DFT results

ordered Sc₀.₅Al₀.₅N (P3m1) was studied in MACE-MPA-0 (machine-learned potential), where its average volume per atom equals 12.5 A^3/atom.
Within PBE, Ga₅Al₂P₂As₅ (R3m) (+1.5% uniaxial strain along [1-100]) is found to have an average volume per atom of 23.0 A^3/atom.
Within PBE+D3(BJ), VCl3 (R-3) (at 2 GPa) is found to have an average volume per atom of 20.3 A^3/atom. Measurements on VCl3 (R-3) at ambient pressure find a volume of 22.62 Å³/atom (diffraction).
SiGe (P3m1) was studied in RPBE, where its average volume per atom equals 22.8 A^3/atom.
Within MACE-MPA-0+D3(BJ) (machine-learned potential), Ga2Al2PSb3 (Pm) (+1.5% biaxial strain in the (001) plane) is found to have an average volume per atom of 27.0 A^3/atom.
Within PET-OMAD-S (machine-learned potential), PtPdGeSi (Pm) (+2% biaxial strain in the (010) plane) is found to have an average volume per atom of 15.5 A^3/atom.
Within SCAN, HfGeO₄ (P-4m2) is found to have an average volume per atom of 10.4 A^3/atom. As measured, HfGeO4 (I41/a) has a volume of 10.34 Å³/atom (diffraction).
In₃NAsSb (P3m1) (at 1 GPa) was studied in SevenNet-l3i5 (machine-learned potential), where its average volume per atom equals 26.0 A^3/atom.
Within PET-OMat-S (machine-learned potential), Ru₂CoNiSi₈ (P4mm) (at 3 GPa) is found to have an average volume per atom of 13.9 A^3/atom.
GeAs₂CS₅ (P3m1) was studied in rev-vdW-DF2, where its average volume per atom equals 18.2 A^3/atom.
Within PBE, HfTa₂NbN₄ (P3m1) (P3m1 order with 20% unlike pairs) is found to have an average volume per atom of 10.9 A^3/atom.
Within PBEsol, ScGaO3 (P63/mmc) (+2% biaxial strain in the (0001) plane) is found to have an average volume per atom of 11.2 A^3/atom.
Zr₂N (P4₂/mnm) was studied in r2SCAN, where its average volume per atom equals 16.2 A^3/atom.
Ba₂ZrPbO₆ (P4/mmm) was studied in AM05, where its average volume per atom equals 15.2 A^3/atom.
Within PET-OMat-S (machine-learned potential), MoWO6 (Amm2) (-1.6% biaxial strain in the (001) plane) is found to have an average volume per atom of 14.1 A^3/atom.
CrO (P4₂/mmc) (+0.8% biaxial strain in the (001) plane) was studied in r2SCAN, where its average volume per atom equals 11.7 A^3/atom.
BaIn₂HfO₆ (P4/mmm) was studied in PBEsol, where its average volume per atom equals 13.5 A^3/atom.
Al (Fm-3m) was studied in r2SCAN, where its average volume per atom equals 15.9 A^3/atom. Experimentally, Al (Fm-3m) has a volume of 16.41 Å³/atom (diffraction).
ThAu₂Al₂ (P4/nmm) (+1.5% biaxial strain in the (110) plane) was studied in PBEsol, where its average volume per atom equals 20.1 A^3/atom.
Zn7S2Se5 (R3m) (+0.75% uniaxial strain along [0001]) was studied in LDA, where its average volume per atom equals 21.0 A^3/atom.
ordered Ge₀.₂₅Si₀.₇₅O₂ (P3) was studied in PBE, where its average volume per atom equals 16.5 A^3/atom.
Rb2NiAs2O7 (P21212) was studied in PBE+U, where its average volume per atom equals 18.2 A^3/atom.
Pb₃ZrHf₂O₉ (P4/mmm) was studied in MACE-MPA-0 (machine-learned potential), where its average volume per atom equals 14.5 A^3/atom.
BiAlO₃ (R3m) (+1.5% biaxial strain in the (0001) plane) was studied in PET-OMat-S (machine-learned potential), where its average volume per atom equals 11.8 A^3/atom.